Computed values

| formula | symmetry | case | functional | remark | result | experimental value |
|---|---|---|---|---|---|---|
| (010)-oriented CoNiSi2 surface | Pmc2_1 | 11.7 Å film | PBE | - | N(E) within ~0.2 eV of EF 0.512 states/eV per atom | - |
| (100)-oriented tetragonal perovskite strontium hafnium oxide surface | - | 11.4 Å film | PBEsol | - | CBM depth below vacuum 2.18 eV | - |
| ruthenia | - | thin (100)-oriented layer, about 9 Å thick | r²SCAN+rVV10 | - | theoretical VBM–CBM gap 0.00 eV | - |
| GaAl | R-3m | In(Al) defect, 1 in 16 | PBE | doubtful | N(E) within ~0.4 eV of EF 0.402 states/eV per atom | - |
| HfO2 | P42/nmc | (100) surface, 5.3 Å film | rSCAN | - | VBM depth below vacuum 4.99 eV | - |
| β-quartz germanium(IV) oxide | P6_222 | - | PBEsol | - | electron effective mass m* 0.39 m_0 | - |
| Ge | P63/mmc | (0001) surface, 17.4 Å film | PBEsol | - | work function φ 4.25 eV | Ge (Fd-3m): work function 4.7 eV (photoelectric) |
| Ni3Bi4 | C2/m | - | SevenNet-l3i5 (machine-learned potential) | - | Hill-averaged shear modulus GH 21.23 GPa; polycrystalline Young's modulus (Hill) 58.56 GPa | - |
| cubic spinel trigermanium tetranitride | - | - | PBE+D2 | - | theoretical VBM–CBM gap 2.26 eV | - |
| Ca2AsCl | P3m1 | neutral Cl(As) defect, under +1.5% of biaxial strain in the (0001) plane (on the ordered crystal's own axes), 36-atom cell, from the pure elements | PBE | doubtful: it includes the strain energy of another functional's geometry | defect formation enthalpy ΔHf 0.36 eV | - |
| gallium monosulfide | R-3m | neutral F(i) defect, under +2.4% of biaxial strain in the (0001) plane, 64-atom cell, S-rich | r2SCAN | doubtful: it includes the strain energy of another functional's geometry | defect formation enthalpy ΔHf -2.18 eV | - |
| Ga4AlP2As3 | Cm | - | PET-OMAD-S (machine-learned potential) | - | volume 21.7 Å^3/atom | - |
| Zr2NiP | P2_1/m | - | PBE | - | theoretical VBM–CBM gap 0.00 eV | - |
| (010)-oriented CoAgSn2 surface | Pmn2_1 | 6.9 Å film | r2SCAN | - | work function φ 4.55 eV | - |
| Hf2ZrTiS8 | P2/m | neutral V(S) defect (next to 2 Hf and 1 Zr), 24-atom cell, from the pure elements | MACE-MPA-0+D3(BJ) (machine-learned potential) | - | defect formation enthalpy ΔHf 3.44 eV | - |
| (001)-oriented NaSb surface | P2_1/c | 16.4 Å film | LDA | - | VBM depth below vacuum 3.63 eV | - |
| CdZn5S2O4 | P3m1 | - | AM05 | doubtful: it includes the strain energy of another functional's geometry | mixing energy relative to CdZn5O6 and CdZn5S6 in the P3m1 structure 101.0 meV atom⁻¹ | - |
| (100)-oriented Ni2GaAs surface | Pmn2_1 | 5.2 Å film | PET-OMat-S (machine-learned potential) | - | E_surf 1.22 J/m^2 | - |
| Hf3MoW2N6 | P-62m | - | vdW-DF-C09 | - | N(E) within ~0.4 eV of EF 0.378 states/eV per atom | - |
| orthorhombic zinc monoantimonide | Pbca | - | SevenNet-0 (machine-learned potential) | - | volume 25.3 Å^3/atom | volume 24.41 Å³/atom (diffraction) |
| NbAsP | - | thin (100)-oriented layer, about 8 Å thick (on the ordered crystal's own axes), with Si for the outermost As | PBEsol | - | work function φ 4.05 eV | - |
| (11-20)-oriented CoPd surface | R-3m | 9.2 Å film | MEAM (force field) | - | E_surf 2.04 J/m^2 | - |
| (001)-oriented Ni2Cu3 surface | Immm | 6.2 Å film | MACE-MPA-0 (machine-learned potential) | - | E_surf 1.60 J/m^2 | - |
| Zr2N2ClBr | R3m | - | LDA | - | lowest Γ-point phonon frequency excluding acoustic modes (imaginary reported as negative) 100.1 cm^-1 | - |